At the RPBE level, PZT 50/50 (Pb$_2$ZrTiO$_6$) (space group No. 107) shows a calculated band gap of 2.28 eV. According to PBE+U, rhombohedral bismuth ferrite ([0001] axis strained by +2%, remaining dimensions unchanged) has a calculated band gap of 2.24 eV. According to HSE06@PBE, GeSi3O8 (space group P321) (-2% biaxial strain in the (0001) plane) has a calculated band gap of 6.48 eV. At the DFT-PBEsol level, LaIr$_3$GeSi (space group No. 187) shows a calculated band gap of 0.00 eV. At the TPSS level, Pb$_2$CGe (space group No. 31) shows a calculated band gap of 0.00 eV. At the HSE06@PBE level, CaAl$_2$HfO$_6$ (space group No. 44) (at p = 12 GPa) shows a calculated band gap of 6.07 eV. At the DFT (LDA) level, TaNbTe4 (space group P-6m2) (at 4 GPa) shows a calculated band gap of 0.00 eV. At the PBE+D3(BJ) level, AuAlSe$_2$ (space group No. 31) (remark: doubtful: the k-points may have missed a band edge, or a crossing of bands) shows a calculated band gap of 0.36 eV. According to HSEsol, delafossite copper indium oxide (+1.5% (11-20) biaxial strain) has a calculated band gap of 1.50 eV. According to hybrid DFT (HSE06), GePS3 (space group Pc) (on the lattice of SnPS3) has a calculated band gap of 2.99 eV. According to WC, a two-dimensional structure of InSbSeTe$_2$ has a calculated band gap of 0.47 eV. At the DFT-PBE level, KNaH$_2$Te$_2$ (space group No. 6) ([010] axis strained uniaxially by +1.2%) shows a calculated band gap of 2.14 eV. According to PBEsol+SOC, Ga6P5As (space group P-4m2) (+0.5% uniaxial strain along [100]) has a calculated band gap of 1.29 eV. According to GW (G0W0 from PBEsol), Tl$_3$SbS$_3$ (space group No. 160) (under +6.75% shear between [0001] and [1-100]) (remark: doubtful: the k-points may have missed a band edge, or a crossing of bands) has a calculated band gap of 1.62 eV. When unstrained Tl3SbS3 (R3m) is measured, the band gap is 1.78 eV (optical spectroscopy). According to HSE06+D3(BJ), ZnSiO3 (space group Cm) has a calculated band gap of 2.83 eV. At the DFT-PBE level, ZrVSi$_2$ (space group No. 26) shows a calculated band gap of 0.00 eV. According to HSE06@PBE, LaBiAl$_2$O$_6$ (space group No. 132) has a calculated band gap of 4.23 eV. At the HSE06@PBE level, InY$_2$AlN$_4$ (space group No. 156) (+1% (0001) biaxial strain) (remark: doubtful: differences from other cells or methods may come from unequal k-meshes, smearings or other settings) shows a calculated band gap of 2.05 eV. According to vdW-DF, MnFeCo$_3$Ni$_3$ (space group No. 115) (at p = 12 GPa) has a calculated band gap of 0.00 eV. At the DFT-PBE level, Sc$_2$Ru$_3$Ni$_3$C$_2$ (space group No. 115) (+2% biaxial strain in (001), no Poisson relaxation) shows a calculated band gap of 0.00 eV. At the DFT-PBE level, CdHgZn2S4 (space group P3m1) shows a calculated band gap of 0.67 eV. According to GW (G0W0 from PBE), ilmenite-type LiNbO3 (space group R-3) has a calculated band gap of 5.71 eV. Experiment gives LiNbO3 (trigonal, R3c) a band gap of 4.2 eV (single crystal). According to hybrid DFT (HSE06), wurtzite GaAs (space group P63mc) has a calculated band gap of 1.41 eV. Experimentally, GaAs (phase not stated) has a band gap of 1.42 eV (approximate, undoped). According to B3LYP, Ba$_2$ZrTiO$_6$ (space group No. 225) (+1% (001) biaxial strain) has a calculated band gap of 4.15 eV. As measured, unstrained Ba2ZrTiO6 (alloy, Pm-3m) has a band gap of 3.3 eV (diffuse reflectance). At the LAK level, PbSrTi2O6 (space group Fm-3m) shows a calculated band gap of 2.55 eV. Experimentally, Pb0.5Sr0.5TiO3 (alloy) has an optical gap of 3.55 eV (film). According to hybrid DFT (HSE06), Hg2ZnS3 (space group P3m1) has a calculated band gap of 0.95 eV. At the DFT-PBEsol level, low cristobalite (silica) shows a calculated band gap of 5.55 eV. In experiments on SiO2 (phase not stated), the band gap is 9.0 eV (300 K). According to GW (G0W0 from PBE), cesium telluride (Cs$_2$Te) (space group No. 194) has a calculated band gap of 3.17 eV. In experiments on Cs2Te (Pnma), the band gap is 3.3 eV. At the DFT (LDA) level, Sn3Si4C3Ge4 (space group R3m) (at 6 GPa) shows a calculated band gap of 0.00 eV. According to DFT (r2SCAN), SnSi3 (space group P3m1) (+2.4% uniaxial strain along [1-100]) has a calculated band gap of 0.00 eV. At the DFT-PBE level, In$_2$ScGaO$_6$ (space group No. 146) ([11-20] axis strained uniaxially by -1.6%) shows a calculated band gap of 2.27 eV. At the DFT-PBE level, Au$_3$Ga (space group No. 221) shows a calculated band gap of 0.00 eV.